DFT results

Task: estimate the GGA-PBEsol result for rhombohedral Sc2ZnSnO6 (R3).
Answer: formation energy from the elements -2.60 eV per atom

Q: What does MACE-MPA-0 (machine-learned potential) give for tetragonal Cs2NO8I (I-4m2)?
A: The formation energy from the elements is -0.69 eV per atom.

Task: estimate the GGA-PBE result for orthorhombic Ta2NbCN2 (Amm2).
Answer: formation energy from the elements -0.91 eV per atom

Q: What does PET-MAD-S 1.6 (machine-learned potential) give for rhombohedral Ge2SnN4 (R3m)?
A: The formation energy from the elements is 0.03 eV per atom.

Q: What does GGA-PBEsol give for triclinic ordered Ti0.5Zr0.5Sn0.5Si0.5O4 (P-1) (remark: doubtful: it includes the strain energy of another functional's geometry)?
A: The formation energy from the elements is -2.65 eV per atom.

Q: What does MACE-MPA-0 (machine-learned potential) give for tetragonal SrLaGaO4 (I4mm)?
A: The formation energy from the elements is -2.87 eV per atom.

Task: estimate the MACE-MPA-0 (machine-learned potential) result for CuAu-type NaBi.
Answer: formation energy from the elements -0.32 eV per atom
Experiment gives NaBi (P4/mmm) a formation enthalpy of -63.5 kJ/mol (powder).

Task: estimate the GGA-PBE result for RhCoAl2 (P4/mmm).
Answer: formation energy from the elements -0.83 eV per atom